{"formula": "MoSCl", "sg": "F-43m", "xc": "DFT-r2SCAN", "volume [Å³/atom]": 19.4}
{"formula": "Na2MnSnSe4", "sg": "I-4", "xc": "DFT-r2SCAN", "volume [Å³/atom]": 29.2}
{"formula": "GdBi2O4F", "sg": "P4/mmm", "xc": "DFT-r2SCAN", "volume [Å³/atom]": 15.7}
{"formula": "Zr2CS", "sg": "P-6m2", "xc": "DFT-r2SCAN", "volume [Å³/atom]": 15.5, "experimental value": "Zr2CS (P63/mmc): volume 15.12 Å³/atom (diffraction)"}
{"formula": "Tl3NiCl5", "sg": "Cmcm", "xc": "r2SCAN+U", "volume [Å³/atom]": 26.7}
{"formula": "BaMgAsH", "sg": "P63mc", "xc": "DFT-PBE", "volume [Å³/atom]": 23.5}
{"formula": "CaPt2O4", "sg": "I41/a", "xc": "DFT-r2SCAN", "volume [Å³/atom]": 12.4}
{"formula": "Na2LiBr3", "sg": "Cmc21", "xc": "DFT-PBE", "volume [Å³/atom]": 27.1}
{"formula": "(SCl3)(PCl6)", "sg": "P3", "xc": "r2SCAN+D4", "volume [Å³/atom]": 37.5}
{"formula": "PbTe2F10", "sg": "P-4m2", "xc": "DFT-r2SCAN", "volume [Å³/atom]": 16.4}
{"formula": "La3GdO6", "sg": "P-3m1", "xc": "DFT-r2SCAN", "volume [Å³/atom]": 15.9}
{"formula": "SiH3Cl", "sg": "Cmc21", "xc": "HSE06+D3", "volume [Å³/atom]": 16.5}
{"formula": "Pa2Cu", "sg": "R-3m", "xc": "optB86b-vdW", "volume [Å³/atom]": 21.4}
{"formula": "USbS", "sg": "P4/nmm", "xc": "DFT-PBEsol", "volume [Å³/atom]": 21.9}
{"formula": "OsP", "sg": "Pnma", "xc": "r2SCAN+rVV10", "volume [Å³/atom]": 13.9}
{"formula": "Pr2O2(CO3)", "sg": "Ama2", "xc": "DFT-PBE", "volume [Å³/atom]": 14.3}
{"formula": "LiMg2OsH5", "sg": "P4/nmm", "xc": "DFT-r2SCAN", "volume [Å³/atom]": 8.7}
{"formula": "HfAuGa", "sg": "P-6m2", "xc": "DFT-r2SCAN", "volume [Å³/atom]": 17.8}
{"formula": "Ti3VC2Sb2", "sg": "P3m1", "xc": "DFT-r2SCAN", "volume [Å³/atom]": 14.5}
{"formula": "CaIn2S4", "sg": "Imma", "xc": "r2SCAN+rVV10", "volume [Å³/atom]": 23.9, "experimental value": "CaIn2S4 (Fd-3m): volume 22.33 Å³/atom (diffraction)"}
{"formula": "FeCrVO7", "sg": "P63", "xc": "r2SCAN+U", "volume [Å³/atom]": 16.3}
{"formula": "Li2Mg2W2O9", "sg": "P-3c1", "xc": "DFT-r2SCAN", "volume [Å³/atom]": 10.4}
{"formula": "KPd4F4", "sg": "Cmmm", "xc": "DFT-r2SCAN", "volume [Å³/atom]": 15.0}
{"formula": "chalcopyrite AuInTe2", "xc": "DFT-r2SCAN", "volume [Å³/atom]": 33.4}
{"formula": "CdGe2I6", "sg": "Pm", "xc": "r2SCAN+D4", "volume [Å³/atom]": 38.1}
{"formula": "KNaCoO3", "sg": "I4mm", "xc": "r2SCAN+U", "volume [Å³/atom]": 13.7}
{"formula": "Zr3Mo2Si3", "sg": "P63/mcm", "case": "spin-unpolarized", "xc": "DFT-PBE", "volume [Å³/atom]": 17.1}
{"formula": "WRuB4", "sg": "Pmmn", "xc": "DFT-PBE", "volume [Å³/atom]": 9.2}
{"formula": "ordered K1.5Na0.5S", "sg": "Ibam", "xc": "HSEsol", "volume [Å³/atom]": 30.1}
{"formula": "ZrIrP", "sg": "F-43m", "xc": "DFT-r2SCAN", "volume [Å³/atom]": 18.1}
{"formula": "LaIrAl", "sg": "P4/nmm", "xc": "DFT-PBE", "volume [Å³/atom]": 23.1}
{"formula": "ScPtSn", "sg": "P-62m", "xc": "DFT-r2SCAN", "volume [Å³/atom]": 19.6, "experimental value": "ScPtSn (P-62c): volume 19.13 Å³/atom (diffraction)"}